{"compound": "Pt2Cu2TeS3", "space_group": "I4/mmm", "method": "r²SCAN", "E_form [eV/atom]": -0.1}
{"compound": "MoP2 (molybdenum diphosphide)", "space_group": "Cmc2_1", "method": "GGA-PBE", "remark": "doubtful: it includes the strain energy of another functional's geometry", "E_form [eV/atom]": -0.5}
{"compound": "Ti4Si3Ge", "space_group": "Fmmm", "method": "r²SCAN", "E_form [eV/atom]": -0.5}
{"compound": "Nb3As", "space_group": "Pm-3n", "method": "r²SCAN", "E_form [eV/atom]": -0.4}
{"compound": "WSiGe", "space_group": "Pmmn", "method": "PET-MAD-S 1.6 (machine-learned potential)", "E_form [eV/atom]": -0.1}
{"compound": "GaB5As6", "space_group": "Cm", "method": "GGA-PBE", "E_form [eV/atom]": 0.1}
{"compound": "HgMgSi2S6", "space_group": "R3", "method": "WC", "E_form [eV/atom]": -0.7}
{"compound": "ZnMg2Si2", "space_group": "P2/c", "method": "r²SCAN", "E_form [eV/atom]": 0.1}
{"compound": "GaAl3O6", "space_group": "R3", "method": "SevenNet-l3i5 (machine-learned potential)", "E_form [eV/atom]": -2.7}
{"compound": "NbTaScLuO8", "space_group": "P2", "method": "GGA-PBE", "E_form [eV/atom]": -3.1}
{"compound": "rock-salt yttrium bismuthide", "method": "GGA-PBEsol", "E_form [eV/atom]": -1.0, "measured": "formation enthalpy = -44 kcal/mol, or -0.954 eV/atom (NaCl type)"}
{"compound": "Bi2Sb2Se3S3", "system": "sheet", "method": "LDA", "remark": "doubtful: it includes the strain energy of another functional's geometry", "E_form [eV/atom]": -0.3}
{"compound": "Hf2ZrS4Te2", "space_group": "C2/m", "method": "vdW-DF-C09", "E_form [eV/atom]": -1.5}
{"compound": "HgAg2SiTe4", "space_group": "I-42m", "method": "LDA", "E_form [eV/atom]": 0.0}
{"compound": "Al8AsP3Sb4", "space_group": "I-4m2", "method": "PET-MAD-S 1.6 (machine-learned potential)", "E_form [eV/atom]": -0.4}
{"compound": "Co2HfSc", "space_group": "Fm-3m", "method": "GGA-PBE", "E_form [eV/atom]": -0.4}
{"compound": "KAlF4", "space_group": "I-4m2", "method": "GGA-PBE", "E_form [eV/atom]": -3.2}
{"compound": "Bi3Pt2P", "space_group": "P2_1", "method": "GGA-PBEsol", "E_form [eV/atom]": -0.2}
{"compound": "HfTiO4 (hafnium titanate)", "space_group": "P-42_1m", "method": "GGA-PBE", "remark": "doubtful: it includes the strain energy of another functional's geometry", "E_form [eV/atom]": -3.3, "measured": "HfTiO4 (orthorhombic alpha-PbO2 type, disordered, Pbcn): formation enthalpy = -2034 kJ/mol (powder, 298 K, oxide-melt solution calorimetry with tabulated oxide enthalpies)"}
{"compound": "Ni2GaBi", "space_group": "Pmn21", "method": "GGA-PBE", "E_form [eV/atom]": -0.1}
{"compound": "Si3C2Ge", "space_group": "P2_1", "method": "GGA-PBEsol", "E_form [eV/atom]": 0.1}
{"compound": "A15 AlMo3", "space_group": "Pm-3n", "method": "GGA-PBE", "E_form [eV/atom]": -0.2}
{"compound": "AlN", "space_group": "F-43m", "method": "r²SCAN", "remark": "doubtful: it includes the strain energy of another functional's geometry", "E_form [eV/atom]": -1.6, "measured": "AlN (P63mc): formation enthalpy = -80 kcal/mol (291 K)"}
{"compound": "Al5InWO12", "space_group": "P1", "method": "GGA-PBEsol", "remark": "doubtful: it includes the strain energy of another functional's geometry", "E_form [eV/atom]": -2.6}